Simulation summary

PBEsol gives a freestanding sheet of GeBiSbSe₄ a formation energy per atom of -0.25 eV/atom. DD-r²SCANH gives InAt in Fm3̄m a calculated band gap Eg of 1.41 eV. MACE-MPA-0 (machine-learned potential) gives Mn₂CuAu₃ in Cmmm (remark: doubtful: it relaxed to a cell whose proportions differ from the given one's by over 8%) a mean atomic volume of 16.2 Å³/atom. PET-OMat-S (machine-learned potential) predicts that V₂MoSn in Ama2 (+0.75% biaxial strain in the (010) plane) has a strain energy Es of 1.301 meV atom⁻¹ and a mean in-plane stress (negative in compression) of 1.838 GPa. PET-OMat-S (machine-learned potential) predicts that KRuF6 in R-3 has a mean atomic volume of 16.0 Å³/atom. SevenNet-l3i5 (machine-learned potential) predicts that Hf₄Co₃Au in Pm has an arithmetic mean of the Voigt and Reuss shear moduli of 19.45 GPa, an isotropic Young's modulus in the Voigt–Reuss–Hill (VRH) scheme of 55.54 GPa, a Poisson's ratio (Hill) of 0.428, a longitudinal sound velocity vl (polycrystalline) of 3.416 km s⁻¹, an isotropic aggregate VS of 1.214 km s⁻¹ and a Debye temperature from elastic constants of 159.4 K. evGW@r²SCAN gives In3GaPAs3 in Cm a calculated band gap Eg of 0.68 eV. HSE06+D3(BJ) predicts that C₃₄H₂₂S₄ in C2/m (at 0.5 GPa) has a calculated smallest direct gap of 1.178 eV and a direction-averaged hole mass mh (harmonic mean) of 1.097 m₀. PBEsol predicts that Mn2B2Ge in Cmmm has a total magnetic moment per atom of 0.27 μB per atom. PET-MAD-S 1.6 (machine-learned potential) gives BaSrCa2Zn4Si4 in C2/m a mean atomic volume of 23.2 Å³/atom. PBEsol gives BaSeF₆ in C2 (on the lattice of BaSF6) a median optical transition energy of 9.326 eV. MACE-MPA-0 (machine-learned potential) predicts that YWN₃ in C2/m (remark: doubtful: it relaxed to a cell whose proportions differ from the given one's by over 8%) has a mean atomic volume of 14.9 Å³/atom. HSE06 gives Cu₂Cr₃SbS₈ in R3̄m a mean atomic volume of 18.1 Å³/atom. LDA gives Hg2SeTe in P-4m2 (P-4m2 order with 67% unlike pairs) (remark: doubtful: it includes the strain energy of another functional's geometry) a total energy minus that of the P4̄m2 configuration in which 33% of pairs are unlike of 2.839 meV atom⁻¹. RPA@r²SCAN predicts that PbTe in Cmcm has a ΔE relative to the NiAs-type structure of 0.660 meV atom⁻¹. r²SCAN+D3(BJ) predicts that 87R-SiC in R3m (-2.4% biaxial strain in the (11-20) plane) has a calculated smallest direct gap of 3.482 eV. In experiments on unstrained SiC (cubic, F-43m), the smallest direct gap is 6.0 eV (300 K). PBEsol gives FePTe in P21/c an arithmetic mean of the Voigt and Reuss shear moduli of 115.0 GPa, an isotropic Young's modulus in the Voigt–Reuss–Hill (VRH) scheme of 272.4 GPa, a Poisson's ratio (Hill) of 0.184, a longitudinal sound velocity vl (polycrystalline) of 6.343 km s⁻¹ and an isotropic aggregate VS of 3.947 km s⁻¹. BLYP predicts that MnO in Cm (at 6 GPa) has a calculated band gap Eg of 0.25 eV. As measured, MnO (Fm-3m) at ambient pressure has a band gap of 3.9 eV. MS1 predicts that C2H7N3O2 in P-1 has an average electron effective mass of 3.37 m₀. revTPSS predicts that VRu₃ in P6₃/mmc (+5.4% shear strain between [0001] and [11-20]) has an electronic density of states near the Fermi level (within about 0.2 eV) of 1.297 states/eV per atom. MACE-MPA-0 (machine-learned potential) gives TiCuAl in Imma an arithmetic mean of the Voigt and Reuss shear moduli of 70.41 GPa, an isotropic Young's modulus in the Voigt–Reuss–Hill (VRH) scheme of 176.9 GPa, a Poisson's ratio (Hill) of 0.256, a longitudinal sound velocity vl (polycrystalline) of 6.428 km s⁻¹, an isotropic aggregate VS of 3.680 km s⁻¹ and a Debye temperature from elastic constants of 496.5 K. PET-OMat-S (machine-learned potential) predicts that TaMnC in P-62m has a mean atomic volume of 10.5 Å³/atom. MACE-MPA-0 (machine-learned potential) predicts that CuGaO₂ in Pna2₁ (-0.8% biaxial strain in the (010) plane) has a mean atomic volume of 12.3 Å³/atom. Experimentally, unstrained CuGaO2 (Pna21) has a volume of 11.90 Å³/atom (293 K, diffraction). HSE06 predicts that SnGeSe in P4/nmm has a calculated band gap Eg of 0.00 eV. PBEsol predicts that Au₈Zn₂Al in C2/m (-3% biaxial strain in the (100) plane) has a calculated band gap Eg of 0.00 eV. r2SCAN predicts that SrO₂ in I4/mmm (at 6 GPa) (remark: doubtful) has a direction-averaged hole mass mh (harmonic mean) of 2.303 m₀. r2SCAN predicts that Ta2GaC MAX phase in P63/mmc (at 8 GPa) has a mean atomic volume of 13.7 Å³/atom. evGW@r²SCAN gives bcc Ar in Im3̄m a calculated band gap Eg of 14.69 eV. In the lab, Ar (Fm-3m) shows a band gap of 14.16 eV (limit of the j=3/2 exciton series). PBEsol gives CoPt₂Pd₃ in R32 a mean atomic volume of 14.2 Å³/atom. PBEsol gives FeGa₆Ge₂ in P6̄2m a compression modulus of 84 GPa. HISS+SOC gives ZrNiSi3 in Cmmm (at 6 GPa) a calculated band gap Eg of 0.00 eV. MACE-MPA-0 (machine-learned potential) predicts that BaSr2O3 in C2/m has an arithmetic mean of the Voigt and Reuss shear moduli of 47.60 GPa, an isotropic Young's modulus in the Voigt–Reuss–Hill (VRH) scheme of 118.6 GPa, a highest Γ-point phonon frequency of the simulation cell of 388.7 cm-1, an energy per atom referenced to the Immm atomic arrangement of -1.473 meV atom⁻¹, a Poisson's ratio (Hill) of 0.246 and a longitudinal sound velocity vl (polycrystalline) of 5.181 km s⁻¹.